DFT results

## IrCu2 (I4/mmm)
PBEsol results
bulk modulus: 223 GPa

## trigonal VReSTe3 (P3m1), at 2 GPa
r2SCAN+D3(BJ) results
volume: 21.6 Å³ per atom

## tetragonal scandium indium nitride (ScInN2) (P4/mmm)
PET-OMat-S (machine-learned potential) results
bulk modulus: 177 GPa

## GeC (Cm)
PET-OMat-S (machine-learned potential) results
formation energy: 0.63 eV per atom

## orthorhombic indium copper oxide (InCuO) (Cmme)
AM05 results
remark: doubtful: the average over energy may be far from the value at the Fermi level itself, and can even change the other way
density of states within about 0.4 eV of the Fermi level: 0.204 states/eV per atom

## Pb2TiSnO6 (Pmm2), +0.5% biaxial strain in the (001) plane
B3LYP results
theoretical smallest direct gap: 3.481 eV

## V5B2Si (I4/mcm), +0.8% biaxial strain in the (100) plane
PET-OMat-S (machine-learned potential) results
volume: 11.4 Å³ per atom
expt.: unstrained V5B2Si (I4/mcm): volume 11.38 Å³/atom (diffraction)

## trigonal GaBNP (P3m1), at 5 GPa
GW (G0W0 from PBE) results
theoretical band gap: 1.48 eV